We ran r2SCAN on a neutral Ti vacancy in TiCu3S4 in I-42m (32-atom cell, from the pure elements) and found that its energy of formation is 6.10 eV.

We ran M08-HX on Sr8Zn6SF27 in P-6 and found that its calculated ε(lowest unoccupied) − ε(highest occupied) is 5.738 eV and its maximum local spin moment is 0.596 μ_B.

When a neutral Mg-on-Ti antisite (site 3 of 3) in MgTi5Ni6 in C2/m (24-atom cell, from the pure elements) is calculated with WC (remark: doubtful: it includes the strain energy of another functional's geometry), the energy of formation is -0.12 eV.

When Mg4Zn2CoNiF16 in P-1 is calculated with LDA (remark: doubtful: it includes the strain energy of another functional's geometry), the alloy formation enthalpy from the P-1 parent compounds Mg2ZnCoF8 and Mg2ZnNiF8 is 0.140 meV atom⁻¹.

When the (100) surface of Ti5Si in Cmmm (3.9 Å film) is calculated with HISS, the density of electronic states g(E) within roughly 0.2 eV on either side of the Fermi level is 0.623 states/eV per atom.

When a neutral Zr-on-Hf antisite in Hf2ZrFe4Ge4 in C2/m (33-atom cell) is calculated with r2SCAN, the mean radial displacement of the defect's first coordination shell (positive outward) is 0.041 Å.

We ran r2SCAN on Nb substituting for Al in A15 Mo3Al (1 in 8) and found that its lattice parameter along the a axis is 4.970 Å, its average distance from the impurity site to the 12 nearest atoms is 2.809 Å and its ΔV_atom/V_atom is 1.150 %.

We ran HSE06 on a neutral Ir vacancy in ZrTiFe2Ir2Al2 in P-4m2 (32-atom cell) and found that its calculated largest eigenvalue gap in the neighborhood of the Fermi level is 1.304 eV.

We ran vdW-DF-cx on a two-dimensional (2D) nanosheet of Ni5GaSe2 in I4/mmm (2 layers) and found that its WF is 4.66 eV.

We ran PBEsol on Ca substituting for Y in tetragonal YSi2 (1 in 10) and found that its substitution energy is 0.69 eV.

We ran HSE06 on Cd substituting for In (site 1 of 5) in In5Ga2P6As in Cm (20% Cd) and found that its calculated largest eigenvalue gap in the neighborhood of the Fermi level is 1.285 eV and its calculated ε(lowest unoccupied) − ε(highest occupied) is 0.000 eV.

When the (001) surface of Sc2NO in C2/c (11.1 Å film) is calculated with r2SCAN+D3(BJ), the density of electronic states g(E) within roughly 0.2 eV on either side of the Fermi level is 0.313 states/eV per atom.

We ran PET-OMat-S (machine-learned potential) on a neutral Na vacancy (site 2 of 2) in NaYO2 in C2/c (32-atom cell, from the pure elements) and found that its energy of formation is 2.99 eV.

When Na4BrCl3 in Pm-3m is calculated with PBEsol, the mean electronic dielectric constant ε_∞ is 2.656, the direction-averaged n(0) is 1.630 and the birefringence Δn (n_e − n_o) is 0.000.

We ran HSE06 on the (11-20) surface of AuCoO2 in R-3m (4.3 Å film) and found that its calculated E_g is 0.40 eV.

We ran LDA on the (100) surface of LaAu2GaSn in P4/nmm (6.8 Å film) and found that its density of electronic states g(E) within roughly 0.2 eV on either side of the Fermi level is 0.703 states/eV per atom.

When W4SeS2Te5 in Cm is calculated with rev-vdW-DF2, the hole effective mass (harmonic mean over directions) is 1.856 m0 and the alloy formation enthalpy from the Cm parent compounds W4Se3Te5 and W4S3Te5 is 1.233 meV atom⁻¹.

We ran LAK on Ta2CoIrGe2 in Pmc21 and found that its density of electronic states g(E) within roughly 0.4 eV on either side of the Fermi level is 0.349 states/eV per atom.

We ran WC on the (100) surface of Mg2Cd2HgTe5 in Imm2 (4.6 Å film) (remark: doubtful: it includes the strain energy of another functional's geometry) and found that its surface energy γ is 0.30 J/m².

We ran r2SCAN+D3(BJ) on MoReS4 in Pm and found that its mean interlayer distance is 6.112 Å.

We ran rVV10 on Sn5S4Se6 in P3m1 and found that its calculated largest eigenvalue gap in the neighborhood of the Fermi level is 0.355 eV and its calculated ε(lowest unoccupied) − ε(highest occupied) is 0.355 eV. As measured, SnS0.8Se1.2 (alloy, P-3m1) has a band gap of 1.53 eV (300 K, piezoreflectance).

When Hf substituting for vanadium in MgV2O4 in I41/amd (1 in 8) is calculated with HSE06 (remark: doubtful: it includes the strain energy of another functional's geometry), the substitution energy is -1.33 eV.

We ran PBEsol on Ga substituting for Sb in La2Ni4SbAs3 in P-4m2 (1 in 4) and found that its density of electronic states g(E) within roughly 0.4 eV on either side of the Fermi level is 0.551 states/eV per atom.

We ran r2SCAN on Sb substituting for Sn in La5AuSn2 in Pbam (12.5% Sb) and found that its lattice parameter along the a axis is 8.385 Å, its cell parameter along the b axis is 12.99 Å, its c-axis lattice parameter is 4.870 Å, its average distance from the impurity site to the 9 nearest atoms is 3.462 Å and its ΔV_atom/V_atom is -0.167 %.

When the (100) surface of Ce2Pd2Cd in P4/mbm (11.5 Å film) is calculated with SevenNet-0 (machine-learned potential), the surface energy γ is 0.86 J/m².

We ran HSE06 on the (10-10) surface of Sc2Fe3Si in P63/mmc (8.5 Å film) and found that its magnetization M is 1.04 μB per atom.

When Au substituting for Ag in LaRhAgGa2 in Cmme (1 in 6) is calculated with r2SCAN+SOC (remark: doubtful: it includes the strain energy of another functional's geometry), the substitution energy is -1.06 eV.

When Hg substituting for Zn in CdZnSeTe in I212121 (1 in 8) is calculated with r2SCAN, the lattice parameter along the a axis is 6.172 Å, the cell parameter along the b axis is 6.182 Å, the c-axis lattice parameter is 12.16 Å, the average distance from the impurity site to the 4 nearest atoms is 2.740 Å and the ΔV_atom/V_atom is 1.521 %.

When the (11-20) surface of YGaN2 in P3m1 (3.5 Å film) is calculated with vdW-DF, the conduction band minimum below the vacuum level is 1.60 eV.

We ran optB88-vdW on the (110) surface of CaCuBi in F-43m (9.3 Å film) and found that its density of electronic states g(E) within roughly 0.2 eV on either side of the Fermi level is 0.127 states/eV per atom.

When Si substituting for Al (9-fold site) in La3NiAl5 in P31m (1 in 15) is calculated with r2SCAN, the lattice parameter along the a axis is 7.254 Å, the c-axis lattice parameter is 4.495 Å, the average distance from the impurity site to the 9 nearest atoms is 3.050 Å and the ΔV_atom/V_atom is -0.781 %.

We ran vdW-DF2 on a two-dimensional (2D) nanosheet of ordered GaSe0.5S0.5 in Imm2 (2 layers) and found that its ionization potential is 5.88 eV.